Computed values

orthorhombic Pb$_{4}$S$_{2}$SeTe (Cmmm, no. 65) | r2SCAN0 | computed E$_{g}$ (direct): 1.300 eV
tetragonal intermetallic Pt$_{5}$Rh$_{3}$ (I4/mmm, no. 139), (001) in-plane biaxial strain of +1% | r²SCAN | electronic DOS in a window of about ±0.2 eV centered on the Fermi energy: 1.726 states/eV per atom | strain energy: 2.866 meV per atom | average in-plane stress (tensile positive): 3.118 GPa
orthorhombic Y$_{2}$AlSi$_{2}$ (yttrium aluminum silicide) (Immm, no. 71), (001) in-plane biaxial strain of +0.75% | r²SCAN | maximum distance from Si to its first-shell neighbors: 2.645 Å | strain along the (001) plane normal: -0.423 %
tetragonal Mn$_{3}$NiN (manganese nickel nitride) (P$\bar{4}$m2, no. 115) | MACE-MPA-0 (machine-learned potential) (remark: doubtful) | Debye temperature from elastic constants: 541.1 K
BaPbCu2O4 (Amm2) | PBE | calculated density: 6.846 g/cm^3 | mean nearest-neighbour distance: 2.085 Å | a-axis length: 4.040 Å | lattice constant b: 3.868 Å | cell parameter along the c axis: 16.62 Å | avg. NN distance at the Pb site (7 neighbors): 2.735 Å
tetragonal RbCaInP$_{2}$ (rubidium calcium indium phosphide) (P$\bar{4}$m2, no. 115) | HSE06@PBE | computed E$_{g}$ (direct): 1.651 eV
rhombohedral SnGeCO (R3m, no. 160) | LAK | computed bandgap: 0.92 eV
orthorhombic TiGeSi$_{2}$O$_{8}$ (Imm2, no. 44) | WC | computed E$_{g}$ (direct): 1.742 eV
NbSSe (P-6m2), P-6m2 order with 5% unlike pairs | PBE+D3(BJ) (remark: doubtful) | electronic DOS in a window of about ±0.4 eV centered on the Fermi energy: 0.696 states/eV per atom
monoclinic Na$_{4}$FeO$_{3}$ (sodium iron oxide) (Cc, no. 9), under uniaxial strain of -1% in the [001] direction | PBEsol | maximum atom-resolved spin moment: 3.016 μ_B | strain energy: 0.275 meV per atom | uniaxial normal stress (compression negative): -0.613 GPa
tetragonal YTaO$_{4}$ (yttrium tantalum oxide) (P$\bar{4}$m2, no. 115) | PBE | softest optical mode frequency at q = 0 (negative if unstable): -175.5 cm^-1 | average high-frequency dielectric constant: 5.815 | long-wavelength index of refraction (isotropic average): 2.411 | birefringence (n$_{e}$ − n$_{o}$): -0.282
Ga4PAs3 (Amm2), +1.2% uniaxial strain along [100] | HSE06@PBE | computed E$_{g}$ (direct): 1.100 eV; vs observed: Ga4PAs3 (alloy, F-43m): band gap = 1.72 eV (film, photoluminescence)
trigonal SnGe$_{2}$Se$_{3}$ (P$\bar{3}$m1, no. 164), (0001) in-plane biaxial strain of -0.5% | LDA (VWN) | computed bandgap: 0.00 eV
BiSbTe3, sheet, +1.6% biaxial strain in its plane | PBEsol+D3 | strain energy: 3.583 meV per atom | average in-plane stress (tensile positive): 1.212 N/m
orthorhombic TaNbP$_{2}$ (tantalum niobium phosphide) (Imm2, no. 44) | SCAN (remark: doubtful: it includes the strain energy of another functional's geometry) | relative energy E$_{rel}$ (reference: C2 ordering): -0.523 meV per atom
CdSnP2 (P-4m2), at 2 GPa | MACE-MPA-0 (machine-learned potential) | softest optical mode frequency at q = 0 (negative if unstable): 53.86 cm^-1
monoclinic SnGeC$_{2}$ (Cm, no. 8) | PBEsol | volume: 13.8 Å³/atom
monoclinic Zr$_{2}$Hf$_{2}$Si$_{3}$Ge (Pm, no. 6), (001) in-plane biaxial strain of -1.2% | PET-MAD-S 1.6 (machine-learned potential) | volume: 17.3 Å³/atom
monoclinic intermetallic Nb$_{2}$W$_{2}$Mo (Cm, no. 8), (001) in-plane biaxial strain of +1.5% | r²SCAN | electronic DOS in a window of about ±0.2 eV centered on the Fermi energy: 0.498 states/eV per atom | strain energy: 7.711 meV per atom | average in-plane stress (tensile positive): 5.178 GPa
KNbO3 (Amm2) | PBEsol | volume: 12.8 Å³/atom; vs observed: volume = 12.94 Å³/atom (diffraction)
tistarite (Ti$_{2}$O$_{3}$), (10$\bar{1}$0) in-plane biaxial strain of -0.5% | r²SCAN (remark: doubtful) | electronic DOS in a window of about ±0.2 eV centered on the Fermi energy: 0.342 states/eV per atom
orthorhombic FeNiB$_{2}$ (iron nickel boride) (Amm2, no. 38), under +2.25% shear between [001] and [010] | vdW-DF2 | net magnetization: 0.28 Bohr magnetons per atom
orthorhombic InGaAlP$_{3}$ (indium gallium aluminum phosphide) (Imm2, no. 44), (001) in-plane biaxial strain of +3% | PBEsol | a-axis length: 4.065 Å | lattice constant b: 4.072 Å | cell parameter along the c axis: 16.29 Å | calculated density: 3.750 g/cm^3 | mean nearest-neighbour distance: 2.422 Å | shortest Ga nearest-neighbour distance: 2.402 Å
hexagonal Li$_{8}$GeO$_{6}$ (P6$_{3}$cm, no. 185) | rigid-ion Morse (force field) | Voigt–Reuss–Hill shear modulus: 40.64 GPa | VRH-averaged elastic modulus E: 108.1 GPa | elastic tensor component C$_{11}$: 151.2 GPa | elastic tensor component C$_{12}$: 79.77 GPa | elastic tensor component C$_{13}$: 78.06 GPa | elastic tensor component C$_{33}$: 178.7 GPa
trigonal LaLu$_{2}$ScO$_{6}$ (lanthanum lutetium scandium oxide) (P3m1, no. 156) | WC (remark: doubtful) | hole effective mass (harmonic mean over directions): 1.354 m_e
orthorhombic MgCuP (magnesium copper phosphide) (Pnma, no. 62), under +3% shear between [100] and [001] | PET-MAD-S 1.6 (machine-learned potential) | strain energy: 2.115 meV per atom | stress in shear: 1.562 GPa
tetragonal KMnAs (potassium manganese arsenide) (P4/nmm, no. 129) | PBE | maximum atom-resolved spin moment: 4.303 μ_B; vs observed: ordered moment = 4.03 μB (for Mn, at 14 K, by neutron diffraction)
hexagonal PtNiGe (platinum nickel germanide) (P6$_{3}$/mmc, no. 194) | PBE | volume: 14.3 Å³/atom
orthorhombic PbCd$_{2}$Te$_{3}$ (lead cadmium telluride) (Imm2, no. 44) | PBEsol | formation energy per atom: -0.26 eV per atom
hexagonal WMoS$_{4}$ (tungsten molybdenum sulfide) (P$\bar{6}$m2, no. 187), (0001) in-plane biaxial strain of +3% | PBE+D3(BJ) | hole effective mass (harmonic mean over directions): 0.580 m_e | strain energy: 26.35 meV per atom | average in-plane stress (tensile positive): 7.901 GPa
delafossite AlCuO$_{2}$ (R$\bar{3}$m, no. 166) | PBE | volume: 10.3 Å³/atom; vs observed: volume = 10.04 Å³/atom (diffraction)
tetragonal Ti$_{4}$CaSrBa$_{2}$O$_{12}$ (I4/mmm, no. 139), (110) in-plane biaxial strain of +1% | rigid-ion Morse (force field) | strain energy: 1.648 meV per atom | average in-plane stress (tensile positive): 2.159 GPa